Computed values

PET-OMat-S (machine-learned potential) predicts that the Ta-Ti-Cu compound TaTiCu (#129) has a V/N of 15.7 Å^3/atom.
HSE06+D3(BJ) gives C3H6N8 (#2) (at a pressure of 0.5 GPa) a V/N of 8.3 Å^3/atom. In experiments on C3H6N8 (P-1) at ambient pressure, the volume is 8.57 Å³/atom (150 K, diffraction).